{"formula": "GePtSi₃Ta₂W", "sg": "Pm", "xc": "PET-OMat-S (machine-learned potential)", "bulk modulus [GPa]": 190}
{"formula": "In2Al2AsSb3", "sg": "Pm", "xc": "DFT-PBEsol", "bulk modulus [GPa]": 49}
{"formula": "Ni2GeSi", "sg": "P21", "xc": "MACE-MPA-0 (machine-learned potential)", "bulk modulus [GPa]": 156}
{"formula": "In4AlSbAs4", "sg": "P1", "xc": "PET-OMat-S (machine-learned potential)", "bulk modulus [GPa]": 48}
{"formula": "ordered Hf₀.₅Zr₀.₅Cl₄", "sg": "P2", "xc": "MACE-MPA-0+D3(BJ) (machine-learned potential)", "bulk modulus [GPa]": 14}
{"formula": "ordered Si₀.₃₇₅Ge₀.₆₂₅", "sg": "P4̄3m", "xc": "GFN1-xTB (tight binding)", "bulk modulus [GPa]": 74}
{"formula": "ordered YbSe₀.₇₅S₀.₂₅", "sg": "Pm3̄m", "xc": "DFT-r2SCAN", "bulk modulus [GPa]": 58}
{"formula": "BaSrTiNbO6", "sg": "F-43m", "xc": "MACE-MPA-0 (machine-learned potential)", "bulk modulus [GPa]": 162}
{"formula": "Co₄NiSi₁₀", "sg": "R3̄m", "xc": "MACE-MPA-0 (machine-learned potential)", "bulk modulus [GPa]": 188}
{"formula": "ordered Cs₀.₅Rb₀.₅I", "sg": "R3̄m", "xc": "MACE-MPA-0 (machine-learned potential)", "bulk modulus [GPa]": 10}
{"formula": "ordered Ta₀.₇₅Nb₀.₂₅As₀.₂₅P₀.₇₅", "sg": "Cm", "xc": "PET-OMat-S (machine-learned potential)", "bulk modulus [GPa]": 195}
{"formula": "ordered FeSe₀.₅Te₀.₅", "sg": "P6̄m2", "xc": "PET-OMat-S (machine-learned potential)", "bulk modulus [GPa]": 60}
{"formula": "NNbTa", "sg": "P31m", "xc": "PET-MAD-S 1.6 (machine-learned potential)", "bulk modulus [GPa]": 229}
{"formula": "ordered SrAl₀.₅In₀.₅Sn", "sg": "P6₃mc", "xc": "PET-MAD-S 1.6 (machine-learned potential)", "bulk modulus [GPa]": 38}
{"formula": "MgGeO3", "sg": "C2/m", "xc": "rigid-ion Morse (force field)", "bulk modulus [GPa]": 154, "experimental value": "MgGeO3 (ilmenite, R-3): bulk modulus 195 GPa"}
{"formula": "perovskite RbMnF3", "sg": "Pm-3m", "xc": "DFT-PBEsol", "remark": "not the ground state", "bulk modulus [GPa]": 86, "experimental value": "bulk modulus 67.5 GPa (single crystal, 300 K, from measured elastic constants, sound velocity)"}
{"formula": "Cd2In2AlGaO8", "sg": "C2/m", "xc": "SevenNet-0 (machine-learned potential)", "bulk modulus [GPa]": 141}
{"formula": "Cu₂InLaO₄", "sg": "C2/m", "xc": "SevenNet-l3i5 (machine-learned potential)", "bulk modulus [GPa]": 103}
{"formula": "Al₂CoNi", "sg": "P2₁", "xc": "EAM (force field)", "bulk modulus [GPa]": 176}
{"formula": "germanium-I", "xc": "Tersoff (force field)", "bulk modulus [GPa]": 76, "experimental value": "bulk modulus 75 GPa (diamond, 300 K)"}
{"formula": "Al₃As₂P", "sg": "Cmc2₁", "xc": "DFT-PBE", "bulk modulus [GPa]": 72}
{"formula": "BGa₃P₄", "sg": "P4̄3m", "xc": "SevenNet-0 (machine-learned potential)", "bulk modulus [GPa]": 84}
{"formula": "Nowotny–Juza lithium zinc phosphide", "xc": "DFT-PBEsol", "bulk modulus [GPa]": 71}
{"formula": "ordered HgTe₀.₇₅S₀.₂₅", "sg": "P4̄3m", "xc": "DFT-PBEsol", "bulk modulus [GPa]": 45}